With PBE, we obtain for W$_3$MoGe$_2$Si$_6$ (C2/m) (-2% isotropic strain within the (100) plane) a V/N of 14 Å^3/atom.
With PBEsol, we obtain for ZrSi$_3$O$_8$ (C2/m) a V/N of 9 Å^3/atom.
Calculations on Pt$_3$NiSi$_4$ (Pm) (+2% isotropic strain within the (001) plane) with PBE yield a V/N of 15 Å^3/atom.
With PBE, we obtain for NbZr$_2$CN$_2$ (I4mm) a V/N of 12 Å^3/atom.
In the lab, unstrained AuSn4 (Aea2) shows a volume of 24.84 Å³/atom (diffraction). Calculations on η-AuSn$_4$ (Ccce) (+0.75% isotropic strain within the (010) plane) with SCAN yield a V/N of 25 Å^3/atom.
In experiments on AgGaO2 (Pna21), the volume is 13.59 Å³/atom (293 K, diffraction). With PBEsol, we obtain for AgGaO$_2$ (R3m) a V/N of 12 Å^3/atom.
With MACE-MPA-0+D3(BJ) (machine-learned potential), we obtain for Mg2STe (P3m1) a V/N of 27 Å^3/atom.
With PBEsol, we obtain for CdMg$_4$O$_5$ (I$\bar{4}$m2) a V/N of 13 Å^3/atom.
With PBEsol, we obtain for NaLaScNbO$_6$ (C2/m) (+1% [100] uniaxial strain) a V/N of 13 Å^3/atom.
With PBEsol, we obtain for BaSrZr$_2$O$_6$ (Imm2) (under an applied pressure of 4 GPa) a V/N of 14 Å^3/atom.
With PBE+U, we obtain for MnCo7O12 (P-1) a V/N of 9 Å^3/atom.
As measured, CoFe (Pm-3m) has a volume of 11.66 Å³/atom (diffraction). Calculations on CoFe (Pm$\bar{3}$m) with LAK yield a V/N of 12 Å^3/atom.